Calculated properties

With DFT-PBEsol, we obtain for AgGaS2 (space group P-4m2) a volume of 20.9 Å^3/atom. When AgGaS2 (I-42d) is measured, the volume is 21.30 Å³/atom (diffraction).
Calculations on orthorhombic CSi7 (space group Pmm2) with DFT-PBE yield a volume of 17.5 Å^3/atom.
Calculations on tetragonal NbHfSr2O6 (space group P4/m) with DFT-PBEsol yield a volume of 13.2 Å^3/atom.
With EAM (force field), we obtain for ε-Fe (uniaxially strained by -3% along [11-20]) a volume of 12.2 Å^3/atom. As measured, unstrained Fe (Im-3m) has a volume of 11.70 Å³/atom (8 K, diffraction).
Calculations on cubic KCs2SbI6 (space group Fm-3m) with PET-OMat-S (machine-learned potential) yield a volume of 53.0 Å^3/atom.
Calculations on monoclinic NbTaTe5 (space group Pm) (at 2 GPa) with PET-OMAD-S (machine-learned potential) yield a volume of 33.2 Å^3/atom.
With DFT-PBE, we obtain for trigonal Hg3SeTe2 (space group P3m1) a volume of 34.8 Å^3/atom.
Calculations on rhombohedral MnV3Zr2 (space group R-3m) with DFT-PBEsol yield a volume of 15.4 Å^3/atom.
Calculations on tetragonal perovskite TiBaO3 with DFT-PBEsol yield a volume of 12.7 Å^3/atom. Measurements on TiBaO3 (P4mm) find a volume of 12.86 Å³/atom (diffraction).
Calculations on orthorhombic ordered Sn0.375Si0.625 (space group Cmm2) (uniaxially strained by -2% along [100]) with PET-OMat-S (machine-learned potential) yield a volume of 25.4 Å^3/atom.
Calculations on NaCl-type KBr (at 3 GPa) with DFT (r2SCAN) yield a volume of 31.5 Å^3/atom. Measurements on KBr (Fm-3m) at ambient pressure find a volume of 35.94 Å³/atom (diffraction).
With MACE-MPA-0 (machine-learned potential), we obtain for MnFeGa2F10 (space group C2/m) (-3% biaxial strain in the (001) plane) a volume of 13.2 Å^3/atom.
Calculations on trigonal Hg4Cd4Te7Se (space group P3m1) with DFT-PBEsol yield a volume of 33.7 Å^3/atom.
Calculations on Fe3Co2Mn (space group P4/mmm) (-2% biaxial strain in the (001) plane) with DFT-PBE yield a volume of 11.2 Å^3/atom.
With PET-OMat-S+D3(BJ) (machine-learned potential), we obtain for 2H-WSSe (biaxially strained by +2% in the (0001) plane) a volume of 19.3 Å^3/atom.
Calculations on orthorhombic La3Si2N3O4 (space group Immm) (biaxially strained by +0.75% in the (001) plane) with DFT-PBE yield a volume of 12.2 Å^3/atom.
Calculations on cubic GaFe3C (space group Pm-3m) with DFT-PBE yield a volume of 10.6 Å^3/atom.
With DFT-PBEsol, we obtain for cubic ZrHfSrBaO6 (space group F-43m) a volume of 14.3 Å^3/atom.
Calculations on W7Re (space group P-4m2) with DFT-PBEsol yield a volume of 15.8 Å^3/atom.
Calculations on paraelectric TaLiO3 (at 16 GPa) with PET-MAD-S 1.6 (machine-learned potential) yield a volume of 9.7 Å^3/atom. Experiment gives TaLiO3 (R3c) at ambient pressure a volume of 10.57 Å³/atom (293 K, diffraction).
Calculations on WC-type NbN (space group P-6m2) with DFT (r2SCAN) yield a volume of 11.1 Å^3/atom. In the lab, it shows a volume of 10.44 Å³/atom (diffraction).
Calculations on wurtzite InN (space group P63mc) with AM05 yield a volume of 15.9 Å^3/atom. As measured, it has a volume of 15.39 Å³/atom (diffraction).
Calculations on SrAlGeH (space group P3m1) with DFT-PBE yield a volume of 20.0 Å^3/atom.
Calculations on ScGa2PO7 (space group Cm) (+1.5% uniaxial strain along [010]) with DFT (LDA) yield a volume of 11.5 Å^3/atom.
With PET-OMat-S (machine-learned potential), we obtain for monoclinic Ag2KCs3As2 (space group Pm) a volume of 37.1 Å^3/atom.
With DFT (LDA), we obtain for tetragonal NbBa2ScO6 (space group P4/mmm) (biaxially strained by -1.6% in the (001) plane) a volume of 13.3 Å^3/atom.
Calculations on zinc blende TiC with PET-OMat-S (machine-learned potential) yield a volume of 13.3 Å^3/atom. In experiments on TiC (Fm-3m), the volume is 10.13 Å³/atom (diffraction).
Calculations on monoclinic CrMn4SbO8 (space group C2) with PBE+U yield a volume of 12.5 Å^3/atom.
With DFT-PBEsol, we obtain for rhombohedral AlIn2ScO6 (space group R3) (uniaxially strained by -1% along [0001]) a volume of 11.1 Å^3/atom.
With MACE-MPA-0 (machine-learned potential), we obtain for tetragonal Ti2GaCuSe6 (space group P4/mmm) a volume of 23.8 Å^3/atom.
With DFT-PBEsol, we obtain for orthorhombic RbB3C5 (space group Amm2) a volume of 14.9 Å^3/atom.
Calculations on TlInP2 (space group R3m) with MACE-MPA-0+D3(BJ) (machine-learned potential) yield a volume of 26.5 Å^3/atom.